DFT results

| compound | symmetry | system | lab value | theory | remark | result |
|---|---|---|---|---|---|---|
| HfZrCuSi4 | - | (001) film, about 7 Å thick (on the ordered crystal's own axes) | - | HISS | - | density of states within about 0.2 eV of the Fermi level 0.275 states/eV per atom |
| Nb$_4$V$_2$C$_3$ (10$\bar{1}$0) | No. 157 | 4.6 Å film | - | HISS | - | calculated band gap 0.00 eV |
| Ru$_3$CoRh$_2$Al$_6$ | No. 65 | - | - | PET-OMat-S (machine-learned potential) | - | formation energy -0.79 eV/atom |
| B2 TiRu | No. 221 | Rh-on-Ru substitution (Rh$_{\mathrm{Ru}}$), 1 in 16 | - | r2SCAN+SOC | - | substitution energy -0.01 eV |
| Hf$_2$Nb$_2$C$_3$ (001) | No. 12 | 16.0 Å film | - | r2SCAN | - | density of states within about 0.2 eV of the Fermi level 0.449 states/eV per atom |
| YPd$_2$Bi | No. 123 | - | - | r2SCAN | - | volume 21.3 Å³/atom |
| In$_3$BAs$_2$Sb$_2$ (010) | No. 8 | 4.2 Å film | - | PBEsol | - | electron affinity 3.87 eV |
| Be2CuGaTe4 | I-42m | - | - | N12-SX | - | calculated widest gap near the Fermi level 1.620 eV; calculated gap between filled and empty levels 1.620 eV |
| Hf$_5$TiC$_6$ | No. 164 | vanadium-on-Hf substitution (site 3 of 3), 1 in 20 | - | r2SCAN | - | density of states within about 0.4 eV of the Fermi level 0.155 states/eV per atom |
| YPtGa$_4$ (110) | No. 63 | 12.2 Å film | - | r2SCAN | - | surface energy 1.21 J/m2 |
| NaCu$_3$Hg$_2$Ge$_2$S$_8$ | No. 5 | - | - | LDA | doubtful: it includes the strain energy of another functional's geometry | energy of mixing from Na2HgGeS4 and Cu2HgGeS4 in the I-42m structure 18.98 meV/atom |
| PdGa | P213 | - | volume = 14.68 Å³/atom (295 K, diffraction) | r2SCAN | - | volume 14.7 Å³/atom |
| YZnGa2 | P4/mmm | Lu substituting for Y, 1 in 8 | - | r2SCAN | - | lattice constant a 4.222 Å; lattice constant c 4.178 Å; mean distance from the doped site to its 12 nearest neighbours 2.948 Å; change in volume per atom -0.778 % |
| YCuIn$_5$ | No. 123 | neutral In-on-Cu antisite defect (In$_{\mathrm{Cu}}$), 28-atom cell, from the pure elements | - | PET-MAD-S 1.6 (machine-learned potential) | - | formation energy 1.13 eV |
| Sr$_{15}$CaSb$_4$As$_4$ | No. 44 | - | - | r2SCAN | - | density of states within about 0.4 eV of the Fermi level 0.459 states/eV per atom |
| TiTa$_2$Se$_4$ (010) | No. 12 | 8.5 Å film | - | PBEsol+DMFT | - | largest lasting moment of a d shell in the paramagnet 1.157 μB; largest instantaneous moment of a d shell 1.799 μB; mass enhancement of the quasiparticles 1.747 |
| Cs$_2$CaCl$_2$I$_2$ | No. 139 | - | - | r2SCAN | - | volume 41.2 Å³/atom |
| LaZn$_2$GaAl | - | (100)-oriented film, about 10 Å thick ({100} on the underlying tetragonal axes) | - | BEEF-vdW | - | density of states within about 0.2 eV of the Fermi level 0.582 states/eV per atom |
| Pd2Au2AgCu2 | C2/m | (001) surface, 17.7 Å film | - | optB88-vdW | - | work function 5.15 eV |
| Hf$_4$CN (100) | No. 109 | 7.5 Å film | - | HSE06 | - | work function 3.56 eV |
| Ag$_2$Cu$_3$ | No. 84 | neutral vacancy on the Cu sublattice (V$_{\mathrm{Cu}}$) (next to 4 Ag and 8 Cu), 30-atom cell, Ag-rich | - | r2SCAN+D3(BJ) | - | formation energy 1.18 eV |
| MoOCl$_3$ (molybdenum trichloride oxide) | No. 5 | N-on-O substitution (N$_{\mathrm{O}}$), 1 in 6 | - | r2SCAN | - | net spin moment of the cell 5 μB |
| MoSiC$_2$ | No. 160 | neutral vacancy on the C sublattice (V$_{\mathrm{C}}$) (next to 3 Mo and 1 Si), 32-atom cell | - | r2SCAN | - | mean outward shift of the defect site's first shell of neighbours -0.162 Å; largest shift of a host atom 0.204 Å |
| Mg2HfTiP4 | P-1 | - | - | HSE06 | - | calculated band gap 0.00 eV |
| AgAl3In2Se8 | P-4 | - | - | PET-OMAD-S+D3(BJ) (machine-learned potential) | - | volume 24.3 Å³/atom |
| WIr$_2$Ga (110) | No. 123 | 6.0 Å film | - | r2SCAN | - | density of states within about 0.2 eV of the Fermi level 0.746 states/eV per atom |
| TaWMo3N5 | P3m1 | Hf substituting for W, 1 in 4 | - | OFR2 | doubtful: it includes the strain energy of another functional's geometry | substitution energy -3.60 eV |
| Pd$_5$Ni$_4$ (001) | No. 71 | 10.8 Å film | - | PBEsol | - | surface energy 2.35 J/m2 |
| NiTa2F12 | P-1 | sheet, 1 layer | - | HSE06 | - | largest spin moment on one atom 1.811 μB |
| Pd$_4$Ge (100) | No. 65 | 6.0 Å film | - | PBEsol | - | work function 4.90 eV |
| NbCrSi (10$\bar{1}$0) | No. 189 | 5.7 Å film | - | PBEsol | - | work function 4.29 eV |
| MnAl$_6$Si$_2$ (10$\bar{1}$0) | No. 189 | 5.9 Å film | - | optB86b-vdW | - | magnetic moment 0.14 μB/atom |